DFT results

[r2SCAN+rVV10] 2H-tungsten(IV) telluride, sheet, 3-layer slab: theoretical band gap E_g = 1.11 eV; vs lab value: WTe2 (1T' monolayer, Pmn21): band gap = 0.06 eV (monolayer, film, ARPES)
[PW91] Cd3SSeTe (Imm2, orthorhombic): theoretical band gap E_g = 0.41 eV
[PBE+D3(BJ)] CNH6F (R3m, rhombohedral), sheet, 2-layer slab: theoretical band gap E_g = 2.84 eV
[HSE06@PBE] BiSbTe2Se (R3m, rhombohedral), sheet, 2-layer slab: theoretical band gap E_g = 0.70 eV
[PBE0] Zn2SeTe (P3m1, trigonal): theoretical band gap E_g = 2.24 eV; vs lab value: ZnSe0.5Te0.5 (alloy, F-43m): band gap = 2.12 eV
[PBE0@PBE] α-germanium, (001) surface, H-capped slab of thickness 8.5 Å: theoretical band gap E_g = 2.71 eV
[HSE06] diamond cubic elemental silicon: theoretical band gap E_g = 1.17 eV; vs lab value: band gap = 1.11 eV (300 K)
[HSE06] ScInO3 (scandium indium oxide) (R-3, rhombohedral): theoretical band gap E_g = 5.11 eV
[PBE0@PBE] greenockite (cadmium monosulfide), (10-10) surface, 14.5 Å thick: theoretical band gap E_g = 2.89 eV; vs lab value: bulk CdS (P63mc): band gap = 2.4 eV (bulk)
[PBE] Y2Sc2InN5 (yttrium scandium indium nitride) (I4/mmm, tetragonal), (110) surface, 7.1 Å thick: theoretical band gap E_g = 0.94 eV
[r2SCAN] TiAlGa2O6 (titanium aluminum gallium oxide) (R3, rhombohedral): theoretical band gap E_g = 0.00 eV
[HSE06@PBE] alpha-LiAlO2 (R-3m), (11-20) surface, 7.1 Å film: theoretical band gap E_g = 4.90 eV
[PBE] intermetallic W2Ga5 (P4/mbm, tetragonal), (100) surface, 13.6 Å thick: theoretical band gap E_g = 0.00 eV
[optB86b-vdW] TiZr2SnS8 (titanium zirconium tin sulfide) (C2/m, monoclinic): theoretical band gap E_g = 0.00 eV
[HSE06@PBE] GeSiO4 (P2/c, monoclinic): theoretical band gap E_g = 5.33 eV
[r2SCAN] antimony orthophosphate (P21/m, monoclinic), (010) surface, 18.2 Å thick: theoretical band gap E_g = 4.09 eV
[HSE06@PBE] hafnium zirconate (I41/a, tetragonal): theoretical band gap E_g = 6.28 eV
[HSE06@PBE] sodium lanthanum oxide (I41/amd, tetragonal), (001) surface, 8.5 Å thick: theoretical band gap E_g = 3.30 eV
[PBEsol] intermetallic RuIr (P-3m1, trigonal): theoretical band gap E_g = 0.00 eV
[PBE] Si2CN4 (Aea2, orthorhombic): theoretical band gap E_g = 4.37 eV
[PBE0@PBE] WMoSeTe3 (Pm, monoclinic), sheet, 2-layer slab: theoretical band gap E_g = 2.01 eV
[HSE06@PBE] In2GaSe3 (Cm), sheet, 2 layers: theoretical band gap E_g = 1.65 eV
[GW (G0W0 from PBE)] K4HgP2 (potassium mercury phosphide) (R-3m, rhombohedral): theoretical band gap E_g = 1.88 eV
[PBEsol] GeSi5 (I-4m2, tetragonal), (100) surface, H-capped slab of thickness 7.8 Å: theoretical band gap E_g = 1.08 eV
[HSE06] Sn2GeSiO8 (Pm): theoretical band gap E_g = 3.38 eV
[HSE06@PBE] SnSSe (P3m1), sheet, 4 layers: theoretical band gap E_g = 1.28 eV; vs lab value: SnSSe (alloy, P-3m1): band gap = 1.59 eV (nanostructure, diffuse reflectance)
[LDA] CuPt-ordered GaInSb2 (R3m): theoretical band gap E_g = 0.00 eV; vs lab value: Ga0.5In0.5Sb (alloy, F-43m): band gap = 0.34 eV
[GW (G0W0 from PBEsol)] NaLiTaNbS6 (R3, rhombohedral): theoretical band gap E_g = 1.59 eV
[HSE06] zinc tin nitride (R3m, rhombohedral), (11-20) surface, 6.8 Å thick: theoretical band gap E_g = 0.88 eV
[PBE] Al2AsSb (R3m, rhombohedral): theoretical band gap E_g = 0.41 eV
[PBE0] GaAl3PSb3 (Pm, monoclinic): theoretical band gap E_g = 1.81 eV
[GW (G0W0 from PBE)] Sb2SeSI2 (Pmn21): theoretical band gap E_g = 1.84 eV